Simulation summary

Fe9CoPd2 (space group #123) by EAM (force field) (remark: without LO-TO splitting) => highest zone-center phonon 308 cm⁻¹
rock-salt HfN (space group #225), -3% uniaxial strain along [001], other dimensions held by SevenNet-0 (machine-learned potential) (remark: without LO-TO splitting) => highest zone-center phonon 415 cm⁻¹
TiW (space group Cmmm) by PET-MAD-S 1.6 (machine-learned potential) (remark: without LO-TO splitting) => highest zone-center phonon 228 cm⁻¹
Ag2Ge2O3 (space group #166) by PET-OMAD-S (machine-learned potential) (remark: without LO-TO splitting) => highest zone-center phonon 663 cm⁻¹
SnBi (space group #119), +1.2% biaxial strain in the (100) plane by PBEsol (remark: without LO-TO splitting) => highest zone-center phonon 94 cm⁻¹
ordered MoSe1.5Te0.5 (space group #156), -1.5% uniaxial strain along [11-20], other dimensions held by PBE+D3(BJ) (remark: without LO-TO splitting) => highest zone-center phonon 345 cm⁻¹
ordered AlP0.75As0.25 (space group #115) by PBEsol (remark: without LO-TO splitting) => highest zone-center phonon 457 cm⁻¹
Ga2AlP2Sb (space group #44), on the lattice of Ga2AlAs2Sb by PET-MAD-S 1.6 (machine-learned potential) (remark: without LO-TO splitting) => highest zone-center phonon 368 cm⁻¹
In2B3N5 (space group #160) by PET-OMAD-S (machine-learned potential) (remark: without LO-TO splitting) => highest zone-center phonon 1220 cm⁻¹
Cu2OSe (space group P3m1) by MACE-MPA-0 (machine-learned potential) (remark: without LO-TO splitting) => highest zone-center phonon 428 cm⁻¹
NaCsGeH6 (space group F-43m) by PET-MAD-S 1.6 (machine-learned potential) (remark: without LO-TO splitting) => highest zone-center phonon 1721 cm⁻¹
TaMoCo3Ni3 (space group #6) by EAM (force field) (remark: without LO-TO splitting) => highest zone-center phonon 303 cm⁻¹
MnCo2Ni (space group #99) by PET-OMat-S (machine-learned potential) (remark: without LO-TO splitting) => highest zone-center phonon 252 cm⁻¹
LiNbO3-type LiTaO3 by PBEsol (remark: without LO-TO splitting) => highest zone-center phonon 907 cm⁻¹
SnSeTe, freestanding sheet, on the lattice of MoSeTe by PET-OMAD-S (machine-learned potential) (remark: without LO-TO splitting) => highest zone-center phonon 174 cm⁻¹
trigonal Te by PBEsol (remark: without LO-TO splitting) => highest zone-center phonon 126 cm⁻¹; vs experiment: highest zone-centre phonon = 140 cm⁻¹ (trigonal, 300 K, Raman scattering)
Os2GaP (space group #4) by MACE-MPA-0 (machine-learned potential) (remark: without LO-TO splitting) => highest zone-center phonon 366 cm⁻¹
ScPb2TaO6 (space group #38), +1.2% biaxial strain in the (010) plane by PBEsol (remark: without LO-TO splitting) => highest zone-center phonon 714 cm⁻¹; vs experiment: unstrained ScPb2TaO6 (Fm-3m): highest zone-centre phonon = 823 cm⁻¹ (single crystal, Raman scattering)
ordered Hg0.5Cd0.5S0.75Se0.25 (space group #156) by Stillinger-Weber (force field) (remark: without LO-TO splitting) => highest zone-center phonon 370 cm⁻¹
SnSi5C6 (space group #156) by GFN1-xTB (tight binding) (remark: without LO-TO splitting) => highest zone-center phonon 881 cm⁻¹
B2PN, freestanding sheet, +3% biaxial strain in its plane by WC (remark: without LO-TO splitting) => highest zone-center phonon 1120 cm⁻¹
cubic Laves phase LaNi2, +1.5% biaxial strain in the (111) plane, other dimensions held by MACE-MPA-0 (machine-learned potential) (remark: without LO-TO splitting) => highest zone-center phonon 181 cm⁻¹
FePd3PtNi3 (space group #115) by EAM (force field) (remark: without LO-TO splitting) => highest zone-center phonon 256 cm⁻¹
PbY2ZrO6 (space group #155) by MACE-MPA-0 (machine-learned potential) (remark: without LO-TO splitting) => highest zone-center phonon 623 cm⁻¹
PdHfO3 (space group #148) by PBE (remark: without LO-TO splitting) => highest zone-center phonon 589 cm⁻¹
Mn3Fe3Sn2 (space group P-6m2) by MACE-MPA-0 (machine-learned potential) (remark: without LO-TO splitting) => highest zone-center phonon 209 cm⁻¹
AlGaO3 (space group #161) by r2SCAN (remark: without LO-TO splitting) => highest zone-center phonon 729 cm⁻¹
rhombohedral Sb (space group R-3m), +1.5% uniaxial strain along [0001] by PBE (remark: without LO-TO splitting) => highest zone-center phonon 148 cm⁻¹; vs experiment: unstrained Sb (rhombohedral beta-antimony, R-3m): highest zone-centre phonon = 150.1 cm⁻¹ (Raman microscopy)
BaSnO3 (space group Pm-3m), on the lattice of SrSnO3 by rSCAN (remark: without LO-TO splitting) => highest zone-center phonon 704 cm⁻¹; vs experiment: BaSnO3 (cubic perovskite, Pm-3m): highest zone-centre phonon = 723 cm⁻¹ (single crystal, LO3 mode, flux-grown, far-IR spectroscopy)
YLuAl2O6 (space group #14) by SevenNet-l3i5 (machine-learned potential) (remark: without LO-TO splitting) => highest zone-center phonon 819 cm⁻¹
TiAsCl (space group #156), -1% biaxial strain in the (0001) plane by LDA (remark: without LO-TO splitting) => highest zone-center phonon 330 cm⁻¹
ordered Mg0.5Cd0.5Ag (space group #225) by PBE (remark: without LO-TO splitting) => highest zone-center phonon 197 cm⁻¹